Simulation summary

At the r2SCAN level, MgZn5S3Te3 (space group #156) shows an a-axis length of 4.110 angstrom and a lattice parameter c of 20.05 angstrom.

At the HSE06 level, In_Au^× in Au2In3Sn (space group #115) (24-atom supercell, referenced to the pure elements) (remark: doubtful: it includes the strain energy of another functional's geometry) shows a formation energy of 1.1 eV.

According to r2SCAN, V_N^× (site 5 of 6) in Cr3HfTi2N6 (space group #156) (48-atom supercell, referenced to the pure elements) has a formation energy of 3.2 eV.

According to DD-r²SCANH, Ba2ZrSnO6 (space group #139) has a calculated largest eigenvalue gap in the neighborhood of the Fermi level of 6.943 eV and a calculated E_gap (HOMO-LUMO) of 6.943 eV. Experiment gives BaZr0.5Sn0.5O3 (alloy, Pm-3m) a band gap of 4.2 eV (UV-vis diffuse reflectance at room temperature).

At the PBEsol level, Na_Ta^× (site 2 of 2) in NaSr2Ta3O9 (space group #164) (30-atom supercell, referenced to the pure elements) (remark: doubtful) shows a formation energy of 1.0 eV.

According to PBEsol, V_Cd^× (site 4 of 4) in Cd6Se5Te (space group #25) (24-atom host supercell) (remark: doubtful) has a M_tot per cell of 0.257 μB and a maximum atom-resolved spin moment of 0.039 μB.

At the HSE06 level, Fe_Li in ferroelectric lithium metatantalate (space group #161) (1/8 substitution) (remark: doubtful: the moment doesn't fit the electron count, so bands are partly filled on this k-mesh) shows a calculated largest eigenvalue gap in the neighborhood of the Fermi level of 2.959 eV, a calculated E_gap (HOMO-LUMO) of 0.000 eV, a M_tot per cell of 3.5 μB and a maximum atom-resolved spin moment of 3.582 μB. Measurements on undoped LiTaO3 (R3c) find a band gap of 4.53 eV (powder, diffuse reflectance).

According to SOGGA, Nb2CN (space group #44) has a calculated bandgap of 0.0 eV.